tetragonal Fe4CaNaP4 (#123) by r2SCAN+rVV10 -> maximum atomic magnetic moment μ_max 1.51 Bohr magnetons, μ_0M 0.00 T, abs(P(E_F)) 0.0 %, ferromagnetic stabilization energy relative to the lowest competing magnetic order -41 meV per magnetic atom
ilmenite-type SnMnO3 (#148) by r2SCAN+rVV10 -> maximum atomic magnetic moment μ_max 4.14 Bohr magnetons, μ_0M 0.00 T, ferromagnetic stabilization energy relative to the lowest competing magnetic order -21 meV per magnetic atom
orthorhombic Ni3Co2YSi3 (#63) by DFT (r2SCAN) -> maximum atomic magnetic moment μ_max 1.21 Bohr magnetons, μ_0M 0.00 T, abs(P(E_F)) 0.0 %, ferromagnetic stabilization energy relative to the lowest competing magnetic order -52 meV per magnetic atom
tetragonal Ni2Ce3Si2N3 (#139) by DFT (r2SCAN) -> maximum atomic magnetic moment μ_max 0.73 Bohr magnetons, μ_0M 0.00 T, abs(P(E_F)) 0.0 %, ferromagnetic stabilization energy relative to the lowest competing magnetic order -16 meV per magnetic atom
Cs3NiF6 (C2/m) by r2SCAN+U (remark: the magnetic order is undecided) -> maximum atomic magnetic moment μ_max 0.91 Bohr magnetons, μ_0M 0.06 T, ferromagnetic stabilization energy relative to the lowest competing magnetic order 0.0 meV per magnetic atom
Mn2SiTe4 (Pccm) by r2SCAN+rVV10 -> maximum atomic magnetic moment μ_max 4.23 Bohr magnetons, μ_0M 0.00 T, ferromagnetic stabilization energy relative to the lowest competing magnetic order -306 meV per magnetic atom
L10 NiFe by DFT (r2SCAN) -> maximum atomic magnetic moment μ_max 2.95 Bohr magnetons, μ_0M 1.84 T, abs(P(E_F)) 55 %, ferromagnetic stabilization energy relative to the lowest competing magnetic order 137 meV per magnetic atom; vs lab value: NiFe (alloy, Fm-3m): ordered moment = 2.6 μB (for Fe, neutron diffuse scattering); NiFe (Fm-3m): saturation magnetisation = 1.6 T (nominal composition, typical value)
tetragonal RuBaO4 (#88) by r2SCAN+rVV10 -> maximum atomic magnetic moment μ_max 0.80 Bohr magnetons, μ_0M 0.00 T, ferromagnetic stabilization energy relative to the lowest competing magnetic order -6 meV per magnetic atom
LaMnNi3Pd (P63/mmc) by DFT (r2SCAN) -> maximum atomic magnetic moment μ_max 3.72 Bohr magnetons, μ_0M 0.63 T, abs(P(E_F)) 43 %, ferromagnetic stabilization energy relative to the lowest competing magnetic order 22 meV per magnetic atom
hexagonal Be3FeMn2 (#194) by DFT (r2SCAN) -> maximum atomic magnetic moment μ_max 3.20 Bohr magnetons, μ_0M 0.00 T, abs(P(E_F)) 0.0 %
tetragonal PdNi2Mn (#123) by DFT (r2SCAN) -> maximum atomic magnetic moment μ_max 3.79 Bohr magnetons, μ_0M 1.28 T, abs(P(E_F)) 40 %, ferromagnetic stabilization energy relative to the lowest competing magnetic order 111 meV per magnetic atom
CuSbF7 (Imma) by DFT (r2SCAN) -> maximum atomic magnetic moment μ_max 0.75 Bohr magnetons, μ_0M 0.00 T, ferromagnetic stabilization energy relative to the lowest competing magnetic order -37 meV per magnetic atom
monoclinic MnLiPO4 (#9) by r2SCAN+U -> maximum atomic magnetic moment μ_max 4.10 Bohr magnetons, μ_0M 0.00 T, ferromagnetic stabilization energy relative to the lowest competing magnetic order -3 meV per magnetic atom; vs lab value: MnLiPO4 (olivine, Pnma): ordered moment = 4.29 μB (for Mn)
tetragonal Rh2USi2 (#139) by DFT (r2SCAN) -> maximum atomic magnetic moment μ_max 2.32 Bohr magnetons, μ_0M 0.00 T, abs(P(E_F)) 0.0 %, ferromagnetic stabilization energy relative to the lowest competing magnetic order -108 meV per magnetic atom; vs lab value: ordered moment = 2 μB (ThCr2Si2 type, for U)
tetragonal NbOTe (#129) by r2SCAN+rVV10 -> maximum atomic magnetic moment μ_max 0.54 Bohr magnetons, μ_0M 0.00 T, abs(P(E_F)) 0.0 %, ferromagnetic stabilization energy relative to the lowest competing magnetic order -8 meV per magnetic atom
rhombohedral MoFe3Zn2O8 (#166) by r2SCAN+U -> maximum atomic magnetic moment μ_max 4.00 Bohr magnetons, μ_0M 0.90 T, ferromagnetic stabilization energy relative to the lowest competing magnetic order -80 meV per magnetic atom